First-principles data

* VPt$_2$Se$_4$Te$_2$ (P$\bar{3}$m1, No. 164), P = 4 GPa: DFT-PBE net spin moment 0.2 μB per atom
* CuCl$_2$ (Pnnm, No. 58), -3% (010) biaxial strain: rev-vdW-DF2 net spin moment 0.3 μB per atom
* Fe$_3$CoNi$_8$ (P2/m, No. 10), uniaxial ε_[001] = +2.25%, ε$_⊥$ = 0: DFT (r2SCAN) net spin moment 1.4 μB per atom
* YMn2O4 (No. 15): PBE+U (remark: not the ground state) net spin moment 1.3 μB per atom
* L12 FePt$_3$ (Pm$\bar{3}$m, No. 221): DFT-PBE (remark: not the ground state) net spin moment 1.1 μB per atom [expt.: FePt3 (disordered fcc, Fm-3m): saturation moment per atom = 1 μB (disordered by cold working, low temperature)]
* MoAg6 (Fm-3m), -0.5% uniaxial strain along [111]: DFT-PBE net spin moment 0.6 μB per atom
* RuCoPtNi (Pmmm, No. 47): revPBE net spin moment 0.7 μB per atom
* PtNi$_5$ (Cmmm, No. 65), ferromagnetic configuration: DFT-PBEsol net spin moment 0.6 μB per atom
* Fe2PdNiB2 (Cm): DFT-PBEsol net spin moment 0.7 μB per atom
* PdNi$_3$ (Cmmm, No. 65), -3.6% biaxial strain parallel to (100), zero out-of-plane strain: DFT-PBEsol net spin moment 0.5 μB per atom [expt.: unstrained Ni0.75Pd0.25 (alloy, Fm-3m): saturation moment per atom = 0.59 μB]
* Mn$_3$Te$_4$ (R$\bar{3}$m, No. 166): r²SCAN+rVV10 net spin moment 1.0 μB per atom
* Mo3IrO8 (R-3), -1.6% biaxial strain in the (0001) plane: DFT (r2SCAN) net spin moment 0.4 μB per atom